At the HSE06 hybrid DFT level, c-boron nitride (under +2.25% shear between [110] and [001]) (remark: without LO-TO splitting) shows a top zone-centre optical mode of 1113 cm-1. When unstrained BN (zinc blende (cubic), F-43m) is measured, the highest zone-centre phonon is 1056 cm⁻¹ (Raman scattering). According to rVV10, H4NI in P4/nmm has a lowest optical phonon frequency at Γ (imaginary shown as negative) of 53.56 cm-1. At the DFT (PBEsol) level, platinum (+1% biaxial (110) strain at constant perpendicular cell length) shows a ρ(300 K) of 8.7 μΩ·cm. In experiments on unstrained Pt (face-centered cubic, Fm-3m), the resistivity is 10.6 μΩ cm. According to r2SCAN+rVV10+SOC, NbSn2 in I4/mmm has a formation energy of -0.12 eV per atom. According to DFT (PBEsol), As4In2MgSn in I-42m (biaxially strained by +1.5% in the (001) plane) has an elastic strain energy of 2.492 meV/atom and a mean in-plane stress (negative in compression) of 0.928 GPa. At the r2SCAN meta-GGA level, zinc blende cadmium(II) selenide (uniaxial strain ∥ [111]: -2.4%) (remark: without LO-TO splitting) shows a top zone-centre optical mode of 167 cm-1. As measured, unstrained CdSe (zincblende, F-43m) has a zone-centre TO phonon of 169 cm⁻¹ (300 K). At the HSE06 hybrid DFT level, Al4NP2Sb in P-4m2 (remark: without LO-TO splitting) shows a top zone-centre optical mode of 504 cm-1. According to DFT-LDA, 2H-tungsten(IV) selenide has a volume of 19.5 Å³/atom. Experimentally, it has a volume of 20.15 Å³/atom (diffraction).